DFT results

3R-TaS2, freestanding sheet, 4 monolayers; PBE+D3(BJ); work function: 5.9 eV; vs experiment: TaS2 (P63/mmc): work function 5.6 eV
Ni-Cu compound NiCu6, thin (001)-oriented layer, ~8 Å thick ({311} of the parent cubic lattice), outermost Cu replaced by Ru; DFT (LDA) (remark: doubtful); work function: 5.0 eV
Ir-Al compound IrAl3 in C2/m, no. 12, (010) face, slab thickness = 8.7 Å; DFT (LDA); work function: 4.3 eV
TiSSe in P63mc, sheet, 1 layer; DFT (LDA); work function: 5.7 eV
MoB4 in Immm, (110) surface, 15.2 Å film; DFT-PBE; work function: 5.0 eV
HfTaPtSe6 in Cm, sheet, 1 layer; DFT (LDA) (remark: doubtful); work function: 4.9 eV
NbNiSi in P42/mmc, (101) surface, 13.2 Å film; DFT-PBE; work function: 3.5 eV
Co-Ni-Al compound CoNi2Al3 in P-3m1, no. 164, (10-10) face, slab thickness = 10.5 Å; r2SCAN+rVV10; work function: 4.5 eV
VNi3Te8 in C2/m, sheet, 1 layer; r2SCAN+rVV10; work function: 4.9 eV
Si2CGe(11-20) slab in R3m, no. 160, slab thickness = 5.0 Å; DFT (LDA); work function: 4.9 eV
niobium oxide NbO2 in C2/m, no. 12, (100) face, slab thickness = 12.4 Å; DFT (LDA); work function: 3.2 eV
Y-Co-Ag-Bi compound Y2CoAgBi2 in R3m, no. 160, (11-20) face, slab thickness = 7.0 Å; DFT-PBEsol; work function: 3.8 eV